According to LDA, the point defect In_Ba in Ba₂ZrSnO₆ in P4/mmm (In doping level: 12.5%) (remark: doubtful) has a largest local magnetic moment (spin contribution) of 0.390 μ_B.

At the PBEsol level, the point defect Vac_Pt[0] in MgPtO₂ in R-3m (28-atom supercell, elemental reference states) (remark: doubtful: it includes the strain energy of another functional's geometry) shows a formation energy of 4.14 eV.

At the PBEsol level, W3Ge2Si4 in C2/m shows a volume of 13.9 Å³/atom.

According to SevenNet-0 (machine-learned potential), K₅CuSb₂ in R-3m has a formation enthalpy of -0.36 eV atom⁻¹.

At the PBE level, a L12 Ni₃Fe(1 1 1) slab (film thickness 6.1 Å) shows a net magnetic moment μ of 1.29 μB per atom.

At the PW91 level, Pt2HgTe3 in P-3m1 shows a density of states within about 0.4 eV of the Fermi energy of 0.243 states/eV per atom.

According to PBE, a Si₂CGe(11-20) slab in R3m (film thickness 5.1 Å) has a surface energy σ of 0.63 J/m^2.

At the LDA level, a neutral S vacancy in a sheet of WS2 (under +1.2% of biaxial strain in its plane, 36-atom cell) shows an IP of 5.90 eV.

According to LDA, the point defect Ta_Mo (next to 2 S, 1 Se and 3 Te) in a sheet of Mo₄SeS₃Te₄ (1-in-16 replacement) (remark: doubtful: it includes the strain energy of another functional's geometry) has a substitution energy of -0.32 eV.

According to PBEsol, Sc₄PdPt₃Sb₄ in P-43m has a bulk modulus K of 121 GPa.

According to PBE, an AlV(11-20) slab in P-6m2 (film thickness 6.8 Å) has a work function φ of 4.00 eV.

At the PBEsol level, ordered Ti₀.₅Zr₀.₅O₂ in P2₁/c shows a mean bond length at the Ti site for 6-fold coordination of 1.973 Å.

According to LAK, the point defect Teᵢ[0] in HgZnSeTe in R3m (28-atom supercell, elemental reference states) (remark: doubtful: it includes the strain energy of another functional's geometry) has a formation energy of 3.02 eV.

At the r2SCAN level, the (110) surface of ZrTiGe2Si2 in F222 (4.4 Å film) shows a surface energy σ of 1.20 J/m^2.

At the PBEsol level, AuCuSn₂ in P-3m1 shows a cell length a of 4.226 Å, a unit-cell parameter c of 5.257 Å, a theoretical density of 10.17 g/cc, an average nearest-neighbor distance ⟨dNN⟩ of 2.673 Å and a shortest interatomic distance of 2.628 Å. Measurements on it find a = 4.26, c = 5.269 Å (single crystal, X-ray diffraction).

At the revTPSS level, the point defect Si_Ge in a sheet of Sb₂Ge₃O₉ (1-in-6 replacement) shows an IP of 6.43 eV.

According to LDA, a two-dimensional structure of Hf₂ZrTiN₄Br₄ in Fmm2 (2 ML) (remark: doubtful) has a CBM depth below vacuum of 5.51 eV.

At the WC level, B2 ruthenium aluminide in Pm-3m shows a density of states within about 0.2 eV of the Fermi energy of 0.787 states/eV per atom and an average band velocity magnitude at EF of 5.624 10⁵ m/s.

According to PET-OMat-S (machine-learned potential), CoCu in P2/m has a formation enthalpy of 0.14 eV atom⁻¹.

According to PBE0, a two-dimensional structure of beta-magnesium dichloride in P-3m1 (2 ML) has a computed minimum direct band gap of 7.940 eV. Measurements on bulk MgCl2 (R-3m) find a band gap of 9.2 eV.

At the PBE level, a Be₃ZnSTeSe₂(0 1 0) slab in Cm (film thickness 3.8 Å) shows a surface energy σ of 0.59 J/m^2.

According to HSE06@PBE, a two-dimensional structure of bismuth tribromide in C2/m (2 ML) has a CBM depth below vacuum of 3.98 eV.

At the PBEsol level, the (11-20) surface of La2SbBi in R-3m (4.6 Å film) shows an average nearest-neighbor distance ⟨dNN⟩ of 3.082 Å, a geometric slab thickness excluding atomic radii of 2.474 Å and a shortest interatomic distance of 3.063 Å.

According to PBE, the point defect Vac_Nb[0] in Li₂NbSbO₆ in R3 (cell size N_atoms = 40) has a computed max. energy gap near EF of 1.932 eV and a computed gap between the highest occupied and lowest unoccupied levels of 0.181 eV.

According to PET-OMat-S (machine-learned potential), the point defect Inᵢ[0] in ordered In₀.₅Ga₀.₅Se in R3m (biaxially strained by -1.6% in the (0001) plane (ordered-cell indices), supercell of 28 atoms, chemical potentials of the pure elements) (remark: doubtful: it includes the strain energy of another functional's geometry) has a formation energy of 2.07 eV.

According to PET-OMat-S (machine-learned potential), the point defect Vac_C[0] in CrMo₃C₂N₂ in P-6m2 (32-atom supercell, elemental reference states) has a formation energy of 1.48 eV.

According to LDA, a LuAl₃(0001) slab in P6₃/mmc (film thickness 6.9 Å) (remark: doubtful: it includes the strain energy of another functional's geometry) has a surface energy σ of 1.37 J/m^2.

According to PBE, the point defect P_S in Li₂Mg₃As₂S in P4/mmm (1-in-4 replacement) (remark: doubtful) has a substitution energy of 1.82 eV.

At the LDA level, NiSe in P4/nmm shows a density of states within about 0.2 eV of the Fermi energy of 1.073 states/eV per atom and an average band velocity magnitude at EF of 3.125 10⁵ m/s.

At the PBE level, a Cs₂PdF₆(1 1 0) slab in Fm-3m (film thickness 6.3 Å) (remark: doubtful: it includes the strain energy of another functional's geometry) shows a surface energy σ of 0.17 J/m^2.

At the PBEsol level, the point defect Vac_C[0] (site 2 of 3) in Ti₂Mo₂C₃ in R3m (cell size N_atoms = 28) shows a density of states within about 0.4 eV of the Fermi energy of 0.567 states/eV per atom.

According to PBEsol, a cubic cadmium(II) fluoride(1 1 0) slab (film thickness 3.8 Å) has an IP of 7.84 eV. Experiment gives CdF2 (Fm-3m) an ionisation energy of 11.7 eV (photoemission threshold, Ar-sputtered and annealed surface, UPS).